DFT results

Task: estimate the HSE06+D3 result for B$_2$Br$_5$Cl (space group Pm).
Answer: lattice constant a 6.571 Å, lattice constant b 7.199 Å, lattice constant c 6.596 Å, density 2.798 g/cm³, mean distance to the nearest neighbour 1.853 Å and β of the conventional cell 119.7 °

Q: What does r²SCAN give for half-Heusler GePtTi?
A: The lattice constant a is 5.950 Å, the density is 9.951 g/cm³, the mean distance to the nearest neighbour is 2.576 Å and the mean distance from Pt to its 8 nearest neighbours is 2.576 Å.
Experiment gives GePtTi (F-43m) a = 5.935 Å (powder, diffraction).

Task: estimate the HSE result for CrF$_5$Rb$_2$ (space group P4/mmm) (ε$_{biax}$ = +3% in the (001) plane).
Answer: lattice constant a 6.513 Å, lattice constant c 3.863 Å, density 3.222 g/cm³, mean distance to the nearest neighbour 2.187 Å, shortest distance from F to its first shell of neighbours 1.900 Å and longest distance from F to its first shell of neighbours 1.932 Å

Task: estimate the r²SCAN result for LaIrZn (space group P-6m2).
Answer: lattice constant a 4.333 Å, lattice constant c 4.057 Å, density 9.985 g/cm³ and mean distance to the nearest neighbour 2.741 Å

Task: estimate the r²SCAN result for Cu2Sb-type manganese aluminum germanide (space group P4/nmm).
Answer: lattice constant a 3.858 Å, lattice constant c 5.978 Å, density 5.768 g/cm³, mean distance to the nearest neighbour 2.521 Å, shortest distance from Al to its first shell of neighbours 2.501 Å and longest distance from Al to its first shell of neighbours 2.730 Å
In the lab, it shows a = 3.914 Å and a density of 5.65 g/cm³ (tetragonal).

Q: What does GGA-PBEsol give for LaPtIn3 (space group Fmm2)?
A: The lattice constant a is 6.307 Å, the lattice constant b is 6.312 Å, the density is 9.371 g/cm³, the mean distance to the nearest neighbour is 2.799 Å and the mean distance from La to its 12 nearest neighbours is 3.465 Å.

Q: What does r²SCAN give for AlMoW$_2$ (space group Ama2)?
A: The lattice constant a is 4.984 Å, the lattice constant b is 7.004 Å, the lattice constant c is 7.004 Å, the density is 13.33 g/cm³ and the mean distance to the nearest neighbour is 2.551 Å.

Q: What does r2SCAN+rVV10 give for 2H-tungsten ditelluride (space group P6$_3$/mmc) (+0.8% [0001] uniaxial strain)?
A: The lattice constant a is 3.537 Å, the lattice constant c is 14.33 Å, the density is 9.392 g/cm³, the mean distance to the nearest neighbour is 2.723 Å, the shortest distance from Te to its first shell of neighbours is 2.723 Å and the longest distance from Te to its first shell of neighbours is 2.723 Å.
As measured, unstrained WTe2 (Pmn21) has a density of 9.43 g/cm³.

Task: estimate the r²SCAN result for Cu$_2$LaNi$_3$ (space group P6/mmm).
Answer: lattice constant a 5.049 Å, lattice constant c 3.926 Å, density 8.467 g/cm³, mean distance to the nearest neighbour 2.524 Å, shortest distance from Cu to its first shell of neighbours 2.445 Å and longest distance from Cu to its first shell of neighbours 2.445 Å

Q: What does r²SCAN give for CsKCa2Sb2 (space group P4mm)?
A: The lattice constant a is 5.402 Å, the lattice constant c is 8.559 Å, the density is 3.296 g/cm³, the mean distance to the nearest neighbour is 3.371 Å and the mean distance from K to its 14 nearest neighbours is 4.230 Å.

Task: estimate the r²SCAN result for Al$_4$As$_3$P (space group R3m).
Answer: lattice constant a 3.977 Å, lattice constant c 38.97 Å, density 3.393 g/cm³, mean distance to the nearest neighbour 2.422 Å, shortest distance from As to its first shell of neighbours 2.444 Å and longest distance from As to its first shell of neighbours 2.457 Å

Q: What does r²SCAN give for AlO$_4$W (space group Cmmm)?
A: The lattice constant a is 6.333 Å, the lattice constant b is 6.638 Å, the lattice constant c is 2.825 Å, the density is 7.686 g/cm³ and the mean distance to the nearest neighbour is 1.896 Å.
Experimentally, AlO4W (C2/m) has a density of 7.69 g/cm³ (single crystal).